DFT-r2SCAN gives CdO6SiTe in P312, #149 a volume of 11.4 Å³/atom.
SCAN gives K6O2S in P-31m, #162 (at a pressure of 3 GPa) a volume of 26.5 Å³/atom.
PET-OMat-S (machine-learned potential) gives CsMnSe2 (cesium manganese selenide) in I-4m2, #119 a volume of 31.2 Å³/atom.
DFT-PBEsol predicts that zinc orthotitanate in P-3m1, #164 has a volume of 11.3 Å³/atom. Experiment gives Zn2TiO4 (P4322) a volume of 10.81 Å³/atom (diffraction).
DFT-r2SCAN gives intermetallic NiAgCu3 in Imm2, #44 (-1.5% equibiaxial strain in (001)) a volume of 12.3 Å³/atom.
DFT-r2SCAN predicts that NbSbP2O10 in P4mm (-0.8% biaxial strain in the (001) plane) has a volume of 11.5 Å³/atom.
DFT-HSE06 gives CsVTe3 (cesium vanadium telluride) in C2221, #20 a volume of 35.4 Å³/atom.
DFT-r2SCAN predicts that AgTlGeF6 in P312 has a volume of 17.8 Å³/atom.
r2SCAN+rVV10 predicts that intermetallic Rh2In3 in P-3m1, #164 has a volume of 18.9 Å³/atom.
HISS predicts that AlAs3In3Sb in R3m, #160 has a volume of 28.1 Å³/atom.
r2SCAN+SOC predicts that Zr2Ti3MoC6 (zirconium titanium molybdenum carbide) in P4/mmm, #123 has a volume of 11.2 Å³/atom.
PET-MAD-S 1.6 (machine-learned potential) gives Ca2HfP3SbZr in Pm, #6 a volume of 22.7 Å³/atom.
DFT (LDA) predicts that GaPS2TeSe in P1 has a volume of 24.1 Å³/atom.
DFT-r2SCAN predicts that Cs2ZrCl6 in P-3m1 (+1% uniaxial strain along [1-100]) has a volume of 31.6 Å³/atom. In experiments on unstrained Cs2ZrCl6 (Fm-3m), the volume is 31.50 Å³/atom (diffraction).
DFT-r2SCAN predicts that AsCaGeRu2 in I4mm, #107 has a volume of 18.0 Å³/atom.
PET-MAD-S 1.6 (machine-learned potential) predicts that PbS in R3m has a volume of 31.7 Å³/atom. In experiments on PbS (Fm-3m), the volume is 26.15 Å³/atom (diffraction).